formula; space group; system; method; remark; result; observed
CsCl-type cesium bromide; -; -; r²SCAN+rVV10; -; unit-cell edge length a 4.261 Å; a = 4.29 Å (CsCl type)
hexagonal potassium nonahydridorhenate; P6̄2m, hexagonal; -; vdW-DF3-opt2; -; calculated Eg (direct) 5.09 eV; -
β-ruthenium tetraphosphide; -; -; SCAN; -; "unit-cell edge length a 4.711 Å; b lattice parameter 7.148 Å; unit-cell edge length c 7.521 Å; unit cell angle ∠(b, c) 111.16 degrees; angle between the a and c axes 90.38 degrees; interaxial angle gamma 100.46 degrees"; a = 4.713 Å (diffraction, on the paper's own axes)
cubic gallium nitride; -; -; vdW-DF-cx; -; average volume per atom 11.5 Å^3/atom; GaN (P63mc): volume 11.52 Å³/atom (diffraction)
spinel magnesium chromite; -; -; optB86b-vdW; -; Cr spin moment 2.34 Bohr magnetons; ordered moment 2.63 μB (for Cr, 4.2 K)
Y3Ga5O12; Ia-3d; -; BEEF-vdW; -; average volume per atom 12.1 Å^3/atom; volume 11.55 Å³/atom (diffraction)
hexagonal strontium hexaferrite; P6₃/mmc, hexagonal; -; revPBE+D3; D3 may have made this false; net magnetization 0.62 μB per atom; saturation moment per atom 0.644 μB (magnetoplumbite)
fergusonite lanthanum niobate; -; -; HSE; -; total (electronic + ionic) dielectric constant 16.1; static permittivity 19.3 (microwave dielectric ceramic)
perovskite potassium nickel trifluoride; -; -; AM05; in its own antiferromagnetic order; net magnetization 0.00 μB per atom; -
rock-salt BaS; Fm-3m; -; MS2; -; "stiffness matrix element C33 99.7 GPa; stiffness matrix element C44 19.2 GPa; stiffness matrix element C66 19.2 GPa"; -
Mn3Ta2O8; I41/a; -; B3LYP; -; calculated Eg (direct) 3.92 eV; -
rock-salt LaN; Fm-3m; -; HSE; -; calculated Eg (direct) 0.73 eV; -
triclinic copper tungstate; -; -; RPBE; it relaxed far from the starting structure; E_f -1.46 eV/atom; formation enthalpy -1105 kJ/mol (298 K)
orthorhombic Ba₃GeS₅; Pnma, orthorhombic; -; r²SCAN; -; atomization energy per atom 4.63 eV/atom; -
tetragonal spinel trimanganese tetraoxide; -; -; vdW-DF-cx; -; "unit-cell edge length a 5.711 Å; unit-cell edge length c 9.347 Å"; a = 5.763, c = 9.469 Å (tetragonal spinel, 298 K, synchrotron powder XRD)
rhombohedral NaInSe₂; R3̄m, rhombohedral; -; vdW-DF3-opt2; -; "unit-cell edge length a 3.999 Å; unit-cell edge length c 20.861 Å"; a = 3.972, c = 20.89 Å (diffraction)
FeGa3; P42/mnm; -; revTPSS; -; calculated Eg (direct) 0.60 eV; -
MAX-phase V₂GeC; -; -; rev-vdW-DF2; -; "unit-cell edge length a 2.996 Å; unit-cell edge length c 12.103 Å"; a = 3.003 Å (powder, X-ray diffraction)
rock-salt calcium sulfide; Fm3̄m, cubic; -; B3LYP; -; total (electronic + ionic) dielectric constant 11.6; static permittivity 9.3
tetragonal RuIn₃; P4₂/mnm, tetragonal; r2SCAN-optimized structure; HSE; -; calculated Eg (direct) 1.08 eV; -
tetragonal yttrium lithium fluoride; I4₁/a, tetragonal; -; r²SCAN+D4; -; "rigidity modulus μ of the isotropic aggregate 33.8 GPa; isotropic modulus of elasticity E 90.0 GPa; isotropic Poisson ratio ν 0.331; stiffness matrix element C11 128 GPa; stiffness matrix element C12 58.5 GPa; stiffness matrix element C13 66.1 GPa"; shear modulus 32 GPa, Young's modulus 75 GPa (tetragonal, single crystal, 300 K), Poisson's ratio 0.32, C11 121 GPa (single crystal), C12 60.9 GPa (tetragonal, single crystal, 298 K), C13 52.6 GPa (tetragonal, single crystal, 298 K)
hexagonal vanadium disilicide; -; -; revPBE; -; net magnetization 0.00 μB per atom; -
monoclinic Ba₂B₆O₉(OH)₄; P2₁, monoclinic; -; SCAN; -; E_f -2.46 eV/atom; -
orthorhombic caesium sulfate; Pnma, orthorhombic; -; GGA-PBE; -; ω_max(Γ) with LO-TO splitting 1100 cm-1; -
orthorhombic ZnSO₄·7H₂O; P2₁2₁2₁, orthorhombic; -; revPBE+D3; -; calculated E_gap 5.12 eV; -
orthorhombic Eu₃In₂P₄; Pnnm, orthorhombic; -; HSEsol; -; calculated Eg (direct) 0.29 eV; band gap 0.5 eV (approximate, from ln rho = Eg/2kT fit over 130-300 K, resistivity vs temperature)
Bi12GeO20; I23; on the r2SCAN structure; HSE; -; calculated E_gap 3.62 eV; optical gap 3.2 eV (sillenite, single crystal, approximate, uncertainty 0.5 eV)
chalcopyrite ZnSnP2; I-42d; -; B3LYP; -; ion-clamped dielectric constant 10.1; electronic permittivity 8.08 (chalcopyrite, 300 K)
PrFe4P12; Im-3; -; HSE; -; E_f -0.43 eV/atom; -
L12-ordered CrPt₃; -; -; vdW-DF3-opt2; -; net magnetization 0.67 μB per atom; saturation moment per atom 0.63 μB (spontaneous magnetization)
HoB2; P6/mmm; -; PBE0; -; average volume per atom 11.8 Å^3/atom; volume 11.85 Å³/atom (diffraction)
tetragonal bismuth oxyselenide; I4/mmm, tetragonal; -; r²SCAN+rVV10, corrected for spin-orbit coupling; -; calculated Eg (direct) 1.32 eV; -